{"compound": "Cu2O", "space_group": "Fd-3m", "method": "r2SCAN", "atomic volume [Å^3/atom]": 24.5, "observed": "Cu2O (Pn-3m): volume 12.97 Å³/atom (diffraction)"}
{"compound": "MnNi7", "space_group": "R-3m", "method": "r2SCAN", "remark": "doubtful", "atomic volume [Å^3/atom]": 10.9}
{"compound": "monoclinic In4NP2As", "space_group": "C2", "method": "r2SCAN", "atomic volume [Å^3/atom]": 23.3}
{"compound": "orthorhombic gallia (Ga2O3)", "space_group": "Pnma", "method": "HSE06", "atomic volume [Å^3/atom]": 12.2, "observed": "Ga2O3 (C2/m): volume 10.44 Å³/atom (273 K, diffraction)"}
{"compound": "monoclinic Ag2CdSnTeS2Se", "space_group": "Cm", "system": "+1.2% uniaxial strain parallel to [010]", "method": "SOGGA", "atomic volume [Å^3/atom]": 26.4}
{"compound": "tetragonal intermetallic Ti3Fe4Sn", "space_group": "P4/mmm", "method": "r2SCAN", "atomic volume [Å^3/atom]": 13.2}
{"compound": "tetragonal calcium indium telluride CaIn2Te4", "space_group": "I422", "system": "-4.5% equibiaxial strain in (001)", "method": "PET-OMAD-S (machine-learned potential)", "atomic volume [Å^3/atom]": 30.3}
{"compound": "BaPbSn2O6", "space_group": "Amm2", "method": "r2SCAN", "remark": "doubtful", "atomic volume [Å^3/atom]": 14.0}
{"compound": "rhombohedral barium zirconium nitride BaZrN2", "space_group": "R-3m", "method": "MACE-MPA-0 (machine-learned potential)", "atomic volume [Å^3/atom]": 16.1}
{"compound": "D019 trititanium aluminide", "system": "-0.5% equibiaxial strain in (11-20)", "method": "N12", "atomic volume [Å^3/atom]": 16.2, "observed": "unstrained Ti3Al (P63/mmc): volume 16.72 Å³/atom (300 K, diffraction)"}
{"compound": "SrLiSeF", "space_group": "P4/nmm", "method": "r2SCAN", "atomic volume [Å^3/atom]": 19.1}
{"compound": "tetragonal ordered YSe0.8S0.2", "space_group": "I4/mmm", "method": "PBEsol", "atomic volume [Å^3/atom]": 22.5}